Calculated properties

Experimentally, unstrained AgGaSe2 (I-42d) has a band gap of 1.8 eV. Within PBE0, AgGaSe2 (I-42d) (on the lattice of AgGaS2) is found to have a calculated smallest direct gap of 2.505 eV. Within HSE06+D3, PdO2 (P-3m1) is found to have a calculated smallest direct gap of 3.117 eV. ordered In0.6Al0.4As0.2Sb0.8 (R3m) (-0.5% biaxial strain in the (0001) plane) was studied in r2SCAN+D4 (remark: doubtful: the gap is so narrow that the bands may be crossed or inverted), where its calculated smallest direct gap equals 0.021 eV. Experimentally, GaN (wurtzite, P63mc) at ambient pressure has a band gap of 3.4 eV (optical). gallium nitride (GaN) (R3m) (at 5 GPa) was studied in HSE, where its calculated smallest direct gap equals 3.262 eV. Ba2PdH4 (I4/mmm) was studied in HSE, where its calculated smallest direct gap equals 2.356 eV. Within GW (G₀W₀@HSE06), Cs2KZrOF5 (I4mm) is found to have a calculated smallest direct gap of 8.047 eV. RbPCl3F (P1) was studied in SCAN0, where its calculated smallest direct gap equals 5.829 eV. Measurements on BaZrS3 (Pnma) find a band gap of 1.94 eV (powder). Within HSE, barium zirconium sulfide (BaZrS3) (R-3c) is found to have a calculated smallest direct gap of 1.729 eV. Experimentally, BaSiN2 (Cmce) has a band gap of 4.1 eV (powder, diffuse reflectance). BaSiN2 (I-42d) was studied in RS-DDH, where its calculated smallest direct gap equals 3.851 eV. Within GGA-PBEsol, ordered Ga0.2Al0.8N (R3m) (at 2 GPa) is found to have a calculated smallest direct gap of 3.213 eV. Within LDA (VWN), BiAsSe3 (R3m) is found to have a calculated smallest direct gap of 0.387 eV. Within DFT-LDA, BaAlGaSe4 (Ama2) (+3% uniaxial strain along [001]) is found to have a calculated smallest direct gap of 2.326 eV. Within WC, ordered Ga0.2Al0.8P0.2Sb0.8 (R3m) (+1% biaxial strain in the (0001) plane) is found to have a calculated smallest direct gap of 0.170 eV. ordered SrSe0.5Te0.5 (R3m) was studied in HSE, where its calculated smallest direct gap equals 3.056 eV. Within HSE, SbTlF6 (R-3) is found to have a calculated smallest direct gap of 6.165 eV, a directional harmonic mean hole mass ⟨1/mh*⟩⁻¹ of 1.960 m₀, a Voigt–Reuss–Hill shear modulus of 2.98 GPa, a modulus of elasticity (Hill average) of 7.23 GPa, an elastic constant C11 of 8.09 GPa and an elastic constant C12 of 0.19 GPa. Within HSE, Be2Ge2BiSb3 (C2) is found to have a calculated smallest direct gap of 0.862 eV. Measurements on unstrained ZnS (sphalerite, F-43m) find a band gap of 3.6 eV (at Γ). sphalerite (zinc sulphide) (+4.5% shear strain between [110] and [001]) was studied in HSE, where its calculated smallest direct gap equals 3.236 eV. chalcopyrite Ga0.5Al0.5N was studied in DD-r2SCANH, where its calculated smallest direct gap equals 4.842 eV. Be2Si2BiSb3 (C2) was studied in HISS, where its calculated smallest direct gap equals 1.458 eV. Within HSE, Cd3Zn3Se5Te (P3m1) is found to have a calculated smallest direct gap of 1.370 eV. Within HSE, ZrSi2C3 (I-4m2) is found to have a calculated smallest direct gap of 1.070 eV. Within vdW-DF-cx, ordered In0.5Al0.5Sb0.25As0.75 (Cm) is found to have a calculated smallest direct gap of 0.263 eV. In the lab, unstrained CaF2 (Fm-3m) shows a smallest direct gap of 12.1 eV (far-UV reflectance). calcium fluoride (CaF2) (Fm-3m) (+1% uniaxial strain along [110]) was studied in HISS, where its calculated smallest direct gap equals 10.84 eV. Within HSE, ordered Bi2S0.5Se2.5 (C2/m) is found to have a calculated smallest direct gap of 0.771 eV and a directional harmonic mean hole mass ⟨1/mh*⟩⁻¹ of 0.586 m₀.